Computed values

According to r²SCAN, Pd5GaP (P4/mmm) has a ΔE_f of -0.6 eV per atom. According to HSE06+BSE, Sr2ScO3Cl (P4/nmm) (+1.5% [110] uniaxial strain) has a BSE refractive index at 589 nm of 2.021. At the GGA-PBEsol level, YbNi4Zn (F-43m) (remark: doubtful) shows an a of 6.772 Å and a mean Zn-site bond distance (CN = 16) of 2.837 Å. At the HSE level, TiNbVBi (I4/mmm) shows an electronic density of states near the Fermi level (within about 0.2 eV) of 0.442 states/eV per atom. At the DD-RSH-CAM level, Ag3AuS2 (R32) shows a calculated direct band gap of 2.606 eV. At the PET-OMat-S (machine-learned potential) level, AgCuZnSiTeSe3 (P1) shows a volume per atom of 25 A^3/atom. At the r²SCAN level, PtAu2Zn (P4/mmm) (in the NiAu2Zn lattice) shows a ρ × λ parallel to the c axis of 25.61 10⁻¹⁶ Ω m². According to LDA, Cu2Al2TeSeS2 (P1) has a volume per atom of 20 A^3/atom. At the LDA level, Al5P3Sb2 (I-4m2) (remark: doubtful: it includes the strain energy of another functional's geometry) shows a ΔE_f of -0.4 eV per atom. At the HSE12 level, Ti3AuAl2 (P4/mmm) shows a volume per atom of 16 A^3/atom. At the HSE level, CaZnGa2 (R-3m) shows a wavenumber of the lowest-lying optical phonon at the Brillouin zone centre (negative if imaginary) of 62.24 cm^-1. According to HSE, Al4N3Sb (Pmm2) has a calculated band-gap energy of 0.0 eV. At the HISS level, CsRbSrS2O8 (R3m) shows a calculated band-gap energy of 8.6 eV. According to r2SCAN+SOC, Ta2CoRu5 (I4/mmm) (under 3 GPa) has a volume per atom of 14 A^3/atom. According to HSE, In4SSe (C2/m) has a wavenumber of the lowest-lying optical phonon at the Brillouin zone centre (negative if imaginary) of 37.87 cm^-1. At the vdW-DF3-opt2 level, IrOI2 (Immm) shows an electronic density of states near the Fermi level (within about 0.2 eV) of 0.646 states/eV per atom and a ⟨v_F⟩ of 4.760 10⁵ m/s. According to r²SCAN, V2W (I4/mmm) (in the Ta2W lattice) has a wavenumber of the lowest-lying optical phonon at the Brillouin zone centre (negative if imaginary) of 141.5 cm^-1. At the HSE level, BeZnGe2As4 (I-42m) shows a calculated direct band gap of 0.712 eV and a hole effective mass (harmonic mean over directions) of 0.142 m_e. When Na3P (P63/mmc) is measured, the volume is 23.32 Å³/atom (165 K, diffraction). According to GGA-PBEsol, hexagonal Na3P (P63/mmc) has a volume per atom of 23 A^3/atom. According to r²SCAN, V4CN3 (P2/m) (on the lattice of Nb4CN3) has an electronic density of states near the Fermi level (within about 0.2 eV) of 0.720 states/eV per atom. According to MS0, Ba2Sr3Pd (Immm) (-0.8% (001) biaxial strain) has a calculated band-gap energy of 0.0 eV. At the GGA-PBEsol level, Ti2LiSn (Cmmm) shows a density of 5.487 g cm⁻³, an average nearest-neighbor distance of 2.787 Å and an average distance d_avg from Li to the 12 nearest atoms of 2.876 Å. According to mBEEF, BaOBr (C2/m) (remark: doubtful) has a hole effective mass (harmonic mean over directions) of 6.873 m_e. At the optB86b-vdW level, ZnAsS3 (C2/m) shows an average electron effective mass of 0.23 m_e. According to optB88-vdW, CaLa2Ir (R-3m) has a calculated band-gap energy of 0.0 eV. According to SevenNet-l3i5 (machine-learned potential), Be3MgSeTe3 (R3m) has an incompressibility of 42 GPa. At the r²SCAN level, NiAsS (Pmn21) (remark: without LO-TO splitting) shows a highest Γ-point phonon frequency of 347 cm^-1. According to r²SCAN, Ga5PAsSb3 (R3m) (+1.6% (10-10) biaxial strain) has a cell parameter along the c axis of 52.02 Å, a density of 5.148 g cm⁻³, an average nearest-neighbor distance of 2.519 Å, a shortest P–neighbor distance in the first coordination shell of 2.383 Å, a longest P–X distance (X = first-shell neighbor) of 2.532 Å and a strain perpendicular to the (10-10) plane of -0.992 %. According to r²SCAN, B19 NbPt (+5.4% [010]/[001] shear strain) has an average nearest-neighbor distance of 2.760 Å, a shortest Pt–neighbor distance in the first coordination shell of 2.760 Å and a longest Pt–X distance (X = first-shell neighbor) of 3.010 Å. According to HSE06+D3(BJ), ZrTiGeS6 (P3m1) has a calculated band-gap energy of 0.8 eV. At the LDA level, Mg2Sc2Cu3 (R-3m) shows an electronic density of states near the Fermi level (within about 0.2 eV) of 0.563 states/eV per atom. At the GGA-PBEsol level, TaMoIr2 (Pmmm) shows a Hill-averaged Poisson ratio of 0.289, a longitudinal sound speed in the polycrystalline material of 5.379 km/s, a v_t (polycrystal) of 2.932 km/s and a Debye temperature from elastic constants of 394.3 K.